DFT results

Crystal	Symmetry	System	observed	Theory	Calculated smallest direct gap [eV]
InGa2AlO6	R3, rhombohedral	(0001) plane strained biaxially by -1%	-	PBE+D3(BJ)	2.660
ilmenite-type LiNbO3	R-3	-	LiNbO3 (R3c): smallest direct gap 3.8 eV (single crystal, optical absorption)	GW (G0W0 from PBE)	5.719
ScN	P63mc	on the lattice of GaN	unstrained ScN (rock-salt, Fm-3m): smallest direct gap 2.1 eV	HSE03	4.126
GeSb2Te4 (GST124)	-	2D slab, uniaxial strain εxx = +2%, x ∥ shortest lattice vector	-	revPBE+SOC	0.670
beta-cristobalite silica	I-42d, tetragonal	(001) plane strained biaxially by +1.5%	unstrained SiO2 (P42/mnm): optical gap 8.75 eV (single crystal, 290 K, optical absorption threshold)	HSE06@PBE	7.454
Cs2SiF6 (cesium hexafluorosilicate)	Fm-3m, cubic	-2% uniaxial deformation along [111]	-	HSE	9.450
InGaSe2	P-6m2, hexagonal	-	-	revPBE+D3(BJ)	0.541
B4N3P	R-3m	+1.5% shear strain between [1-100] and [11-20]	-	PBE+D3(BJ)	2.614
Pb2ZrTiO6 (PZT 50/50)	P4/mmm, tetragonal	-	-	GGA-PBE	2.287
MgZnSeTe	Pmm2, orthorhombic	(001) plane strained biaxially by +0.5%	-	GGA-PBEsol	1.222
rutile HfO2	P42/mnm	+1% biaxial strain in the (001) plane	unstrained HfO2 (phase not stated): smallest direct gap 5.9 eV	HSE06@PBE	5.669
MgCd5Se5Te	Cm, monoclinic	-	-	HSE06@PBE	1.416
GaAl2PAs2	P3m1, trigonal	(0001) plane strained biaxially by +0.75%	-	HSE06@PBE	1.732
ScTaO4	I-4m2	+3% uniaxial strain along [100], other dimensions held	-	GGA-PBEsol	2.869
beta-zinc pyrovanadate	C2/m, monoclinic	-	-	GW (G0W0 from PBE)	3.948
vacancy-ordered double perovskite Cs2PbCl6	Fm-3m	-	-	GGA-PBE	1.410